Simulation summary

We ran r²SCAN-L on Ag2Se3Si (P21/c) and found that its calculated Eg^dir is 1.108 eV.
When MgAu4In2 (I4/mmm) is calculated with DFT (PBEsol), the V/N is 19.7 A^3/atom.
We ran SOGGA on Pt3Ta2 (Cmcm) and found that its V/N is 15.7 A^3/atom.
When ClGaSe (Pmmn) is calculated with rev-vdW-DF2, the formation energy per atom is -0.73 eV per atom.
We ran mBEEF on O8ScTa2Ti (P2) and found that its D(E) averaged from about 0.4 eV below to about 0.4 eV above EF is 0.231 states/eV per atom, its spin polarisation in the vicinity of the Fermi level is 99.18 % and its largest atomic spin magnetic moment is 0.857 μB.
When Ba3MoO9Y2 (P-3m1) is calculated with PET-OMat-S (machine-learned potential), the V/N is 15.9 A^3/atom.
When La3CuPbS7 (P63) is calculated with SevenNet-0 (machine-learned potential), the VRH shear modulus G is 16.24 GPa, the Young's modulus (Voigt–Reuss–Hill average) is 43.13 GPa, the C11 is 75.46 GPa, the C12 is 31.68 GPa, the C13 is 36.10 GPa and the C33 is 39.76 GPa.
Measurements on LaAlO3 (R-3c) find a band gap of 5.6 eV (single crystal, optical measurement). We ran HSE06 hybrid DFT on rhombohedral lanthanum aluminate (R-3c) and found that its calculated Eg^dir is 5.544 eV.
When Al4AsGa2P5 (Cm) (+1% equibiaxial strain in (001)) is calculated with mBJ, the electron effective mass m* is 0.40 m_0.
Experiment gives unstrained Co2GeMn (Fm-3m) an ordered moment of 3.25 μB (for Mn, XMCD). We ran MS-PBEl on L21 Co2GeMn (-3% equibiaxial strain in (001)) and found that its D(E) averaged from about 0.2 eV below to about 0.2 eV above EF is 0.320 states/eV per atom, its average electron speed at the Fermi level is 4.996 10⁵ m/s, its spin polarisation in the vicinity of the Fermi level is 98.40 %, its largest atomic spin magnetic moment is 3.093 μB, its strain energy Es is 20.18 meV/atom and its average in-plane normal stress (+ tensile, − compressive) is -8.890 GPa.
When TiGa2 (Cmmm) is calculated with optB86b-vdW, the D(E) averaged from about 0.2 eV below to about 0.2 eV above EF is 0.411 states/eV per atom.
We ran OFR2 on Al3Co2 (P-3m1) and found that its D(E) averaged from about 0.2 eV below to about 0.2 eV above EF is 0.783 states/eV per atom.
When Ca4Sn2Zn (R-3m) is calculated with PET-OMat-S (machine-learned potential), the VRH shear modulus G is 23.09 GPa, the Young's modulus (Voigt–Reuss–Hill average) is 55.74 GPa, the C11 is 63.33 GPa, the C12 is 16.25 GPa, the C13 is 16.16 GPa and the C33 is 61.66 GPa.
When CoF2O3W (Cmcm) is calculated with PBE+U, the a is 3.736 Å, the b lattice parameter is 10.19 Å and the cell length c is 9.817 Å.
We ran r2SCAN meta-GGA on CsEuTe2 (P63/mmc) (+1.2% [0001] uniaxial strain) and found that its total magnetic moment per atom is 1.51 μB per atom.
We ran r2SCAN meta-GGA on LiHfIrGe (F-43m) and found that its calculated Eg^dir is 1.798 eV.
We ran EV93 on Na2AlH5 (P4/mmm) (+1.2% biaxial strain in the (110) plane) and found that its harmonic mean of the directional hole effective masses is 1.122 m_0 and its median ħω of optical transitions is 7.581 eV.
We ran DFT (PBEsol) on InLu3Mg2 (Cmmm) and found that its V/N is 24.4 A^3/atom.
We ran AM05 on FeN2Ti7 (Fm-3m) (remark: not the ground state) and found that its formation energy per atom is -0.77 eV per atom.
When CoPt5Zn4 (P4/mmm) (+0.5% biaxial strain in the (001) plane) is calculated with r2SCAN meta-GGA, the out-of-plane strain normal to (001) is -0.630 %.
We ran r2SCAN meta-GGA on Cu2InRhSc4 (R-3m) and found that its V/N is 18.3 A^3/atom.
We ran MACE-MPA-0 (machine-learned potential) on Pt3Tl7 (Im-3m) and found that its incompressibility is 50 GPa.
We ran r2SCAN meta-GGA on RuSi (ruthenium monosilicide) (P63/mmc) (remark: doubtful) and found that its average electron speed at the Fermi level is 2.360 10⁵ m/s.
When Hf5RhRu4 (P4/mmm) (+2% equibiaxial strain in (001)) is calculated with HSE06 hybrid DFT, the calculated E_gap is 0.00 eV.